Computed values

Compound & Symmetry & Case & experiment & Functional & Remark & Computed bandgap energy [eV] \\
\hline
ScY2Ga2N5 & Imm2 & on the lattice of ScIn2Ga2N5 & - & mTASK & - & 2.54 \\
NbPt4Se8Te2 & P3m1 & +2.4% biaxial strain in the (0001) plane, other dimensions held & - & DFT-LDA & - & 0.00 \\
Cr4Al11 & P-1 & at 4 GPa & - & PBEsol+DMFT & - & 0.00 \\
Rb2LiCrI6 & P-3m1 & -2.25% biaxial strain in the (0001) plane, other dimensions held & - & MS0 & - & 1.67 \\
BaCaAg4Ge2S8 & P222 & - & - & MN15 & - & 3.15 \\
B2AsSb & R3m & on the lattice of B2PSb & - & hybrid DFT (HSE06) & - & 1.09 \\
In7PAs2Sb4 & R3m & - & - & DFT (r2SCAN) & - & 0.00 \\
Pb6SSe4Te & P3m1 & +1.2% biaxial strain in the (0001) plane & - & hybrid DFT (HSE06) & - & 0.77 \\
CrGa2S4 & P-3m1 & - & - & r2SCAN+rVV10 & - & 0.00 \\
GaAlPAs & Pmm2 & - & - & LC-ωPBE & - & 6.08 \\
C9H11NO3 & P1 & - & - & DFT-LDA & - & 3.21 \\
Ag2CuPO4 & P1 & -0.8% uniaxial strain along [001] & - & BEEF-vdW & - & 0.52 \\
CeNiSi & P63/mmc & - & - & DFT (PBEsol) & - & 0.00 \\
V6AlSn & P3 & - & - & DFT (PBEsol) & - & 0.00 \\
PdCu & Pnma & - & PdCu (Pm-3m): band gap 0 eV (metallic, no gap) & AM05 & - & 0.00 \\
BeZnPb2As4 & I-42m & on the lattice of BeZnSn2As4 & - & DFT (r2SCAN) & - & 0.00 \\
Ag4SnSiS6 & Cm & +1.5% shear strain between [100] and [010] & - & HISS & - & 1.49 \\
CrRu2 & C2/m & +1.2% biaxial strain in the (001) plane & - & DFT (PBEsol) & - & 0.00 \\
ZnTiP2O8 & C2/m & - & - & Hartree-Fock & - & 13.44 \\
CoFe & Pmma & - & CoFe (phase not stated): band gap 0 eV (metallic, no gap) & HSE12 & not the ground state & 0.00 \\
Rb4ZnCdPbSn & Cm & - & - & r2SCANh & - & 0.81 \\
SnS2 & P-6m2 & - & SnS2 (P-3m1): band gap 2.2 eV (298 K, direct) & GW (G0W0@r2SCAN) & - & 1.33 \\
WCu7 & Fm-3m & - & - & HSE12s & - & 0.00 \\
Hf5SSe4Te5 & P3m1 & on the lattice of Pt5SSe4Te5 & - & hybrid DFT (HSE06) & - & 0.00 \\
BSb & P42/mnm & - & - & DFT (PBEsol) & - & 0.55 \\
Cu2InBS4 & I-4 & - & - & DFT (PBEsol) & - & 1.22 \\
Cu4Al & P213 & - & - & PBEsol+D3(BJ) & - & 0.00 \\
CsKLaBiS4 & P2/m & - & - & sX-LDA & - & 2.34 \\
Ti3Co3NiPtAl2 & Cm & -1.2% uniaxial strain along [010] & - & DFT (PBEsol) & - & 0.00 \\
CaCrRh2 & P4/mmm & at 3 GPa & - & DFT (r2SCAN) & - & 0.00 \\
SrCr4Se8 & R-3m & spins ferromagnetic & - & DFT (r2SCAN) & - & 0.00 \\
BiAsSe3 & P21/m & - & - & hybrid DFT (HSE06) & - & 0.96 \\